Simulation summary

According to DFT-PBEsol, cubic perovskite silver tantalate ((001)-plane biaxial strain: -3%, cell clamped out of plane) has a lowest ω$_{opt}$(Γ) (< 0 if imaginary) of -162.0 cm^-1.
At the DFT (r2SCAN) level, ordered Ta$_{0.5}$Nb$_{0.5}$VO$_{5}$ in Pm (under biaxial strain of +2.4% in the (100) plane) shows a ⟨ε$_{∞}$⟩ of 5.226 and a directionally averaged long-wavelength refractive index of 2.286.
At the DFT-PBEsol level, CsGaO$_{2}$ in Fd$\bar{3}$m (P = 5 GPa) shows a volume of 17.6 Å3/atom.
At the MACE-MPA-0 (machine-learned potential) level, paramelaconite (Cu$_{4}$O$_{3}$) shows a volume of 12.3 Å3/atom. In the lab, it shows a volume of 12.09 Å³/atom (diffraction).
At the GW (G0W0 from PBE) level, yttrium orthoniobate in P2$_{1}$ (under biaxial strain of -1% in the (001) plane) shows a theoretical band gap E$_{g}$ of 4.09 eV. In experiments on unstrained YNbO4 (C2/c), the band gap is 4.1 eV (powder, absorption edge and luminescence excitation).
According to DFT-PBEsol, ordered AlP$_{0.2}$As$_{0.8}$ in R3m (under biaxial strain of +1% in the (0001) plane) has a lowest ω$_{opt}$(Γ) (< 0 if imaginary) of 52.05 cm^-1, a ⟨ε$_{∞}$⟩ of 9.371 and a directionally averaged long-wavelength refractive index of 3.061.
At the GW (G0W0 from PBE) level, cubic tungstia (uniaxially strained by -2% along [110]) shows a theoretical band gap E$_{g}$ of 1.04 eV. When unstrained WO3 (P21/c) is measured, the band gap is 2.62 eV.
According to GFN1-xTB (tight binding), Sn$_{5}$Si$_{7}$ in P3m1 has a volume of 26.1 Å3/atom.
According to GFN1-xTB (tight binding), ordered Ge$_{2.5}$Si$_{1.5}$C in R3m ((0001)-plane biaxial strain: +3%, cell clamped out of plane) has a theoretical band gap E$_{g}$ of 0.00 eV.
According to AM05, B2 CuPd in Pm-3m (+1% biaxial strain in the (001) plane) has a mean carrier speed at the Fermi energy of 3.870 10⁵ m/s, a strain-induced change in total energy of 1.488 meV/atom and an average in-plane stress (σ$_{xx}$ + σ$_{yy}$)/2 (tensile > 0) of 0.939 GPa.
At the revPBE level, Fe$_{3}$PtNi$_{2}$ in C2/m ((001)-plane biaxial strain: +3%, cell clamped out of plane) shows a total magnetic moment per atom of 1.70 Bohr magnetons per atom.
According to DFT-PBEsol, Li3Cd in Fm-3m has an incompressibility of 25 GPa.
At the mBJ level, LiNbS$_{3}$ in R3c (under biaxial strain of +1.5% in the (0001) plane) (remark: doubtful: the result may have an error that comes from the set-up or the analysis) shows a conduction-band effective mass of 0.61 m_e.
At the rSCAN level, ordered ZnSe$_{0.5}$Te$_{0.5}$ in P$\bar{4}$m2 (uniaxially strained by +2% along [110]) shows a theoretical band gap E$_{g}$ of 1.29 eV. As measured, unstrained ZnSe0.5Te0.5 (alloy, F-43m) has a band gap of 2.3 eV.
At the DFT-PBEsol level, LiNbO3-type InFeO$_{3}$ (under biaxial strain of +1% in the (11$\bar{2}$0) plane) (remark: not the ground state; doubtful) shows a strain-induced change in total energy of 1.285 meV/atom and an average in-plane stress (σ$_{xx}$ + σ$_{yy}$)/2 (tensile > 0) of 2.029 GPa.
According to DFT-PBE, ZrWTi$_{2}$Si$_{4}$ in Pmm2 has a formation energy from the elements of -0.36 eV per atom.